Computed values

Within WC, a (11-20) slab of ordered Ga₀.₅Al₀.₅P (R3m) (7.8 Å thick film) is found to have an ionization potential of 5.43 eV.
Within r²SCAN+rVV10, a sheet of AlCl3 (C2/m) (2 layers) is found to have an electron affinity χ of 2.19 eV.
ordered In₀.₇₅Al₀.₂₅Sb (Pmm2) was studied in MACE-MPA-0 (machine-learned potential), where its E_form equals -0.13 eV per atom.
Measurements on CdCl2 (R-3m) find a band gap of 6.4 eV (single crystal, near-normal-incidence reflectance). Within PBE+D3(BJ), CdCl₂ (R-3m) is found to have a calculated energy gap of 3.45 eV.
A (110) slab of CaF2-type CoSi₂ (7.5 Å thick film) was studied in PBEsol, where its mean density of states in a window of roughly ±0.2 eV centred on EF equals 0.628 states/eV per atom.
A (010) slab of Mg₂SiO₄ (Pbam) (13.2 Å thick film) was studied in PBEsol, where its electron affinity χ equals 2.20 eV.
Within LAK, a tantalum-on-tungsten substitution (Ta_W) in ordered W₀.₅Mo₀.₅O₃ (P4mm) (1 of 4 replaced) (remark: doubtful: it includes the strain energy of another functional's geometry) is found to have a substitutional energy of -0.72 eV.
A neutral boron-on-gallium antisite defect (B_Ga) (site 2 of 5) in Ga₅BP₆ (P3m1) (calculated in a cell of 36 atoms) was studied in rev-vdW-DF2, where its calculated largest energy gap near the Fermi level equals 0.572 eV and its calculated electronic gap between occupied and empty levels equals 0.572 eV.
Within PBE, the (10-10) surface of FeSb (P63/mmc) (13.7 Å film) is found to have a net magnetic moment μ of 0.77 μ_B/atom.
CaFCl (P6₃/mmc) was studied in r²SCAN, where its lattice constant a equals 3.892 Å and its c-axis length equals 8.261 Å.
Within PBEsol, a (101) slab of ordered Hf₀.₅Zr₀.₅N (I4₁/amd) (8.1 Å thick film) is found to have a nearest-neighbor distance averaged over all atoms of 2.133 Å, a separation of the film's two opposite outermost atomic planes of 6.969 Å and a shortest interatomic distance d_min of 2.085 Å.
Nb substituting for V in Fe2VN3 (P3m1) (1 in 4) was studied in r²SCAN (remark: doubtful), where its mean density of states in a window of roughly ±0.4 eV centred on EF equals 0.625 states/eV per atom.
A 2D sheet of BiSbSeTe₂ was studied in HSE06, where its calculated largest energy gap near the Fermi level equals 1.047 eV and its calculated electronic gap between occupied and empty levels equals 1.047 eV.
A 2D sheet of rhombohedral WS₂ (1 layer thick) was studied in r²SCAN+D3(BJ) (remark: doubtful), where its hole conductivity effective mass (directional harmonic mean) equals 0.396 m0.
Within MACE-MPA-0 (machine-learned potential), a (001) slab of MnAs (Pnma) (11.9 Å thick film) is found to have an E_surf of 0.98 J/m^2.
Within PBEsol, a cobalt-on-silicon substitution (Co_Si) in zinc-blende Si₀.₅Ge₀.₅ (1 of 16 replaced) is found to have a M_tot per cell of 1 μ_B and a max. atomic spin moment ms of 0.661 μ_B.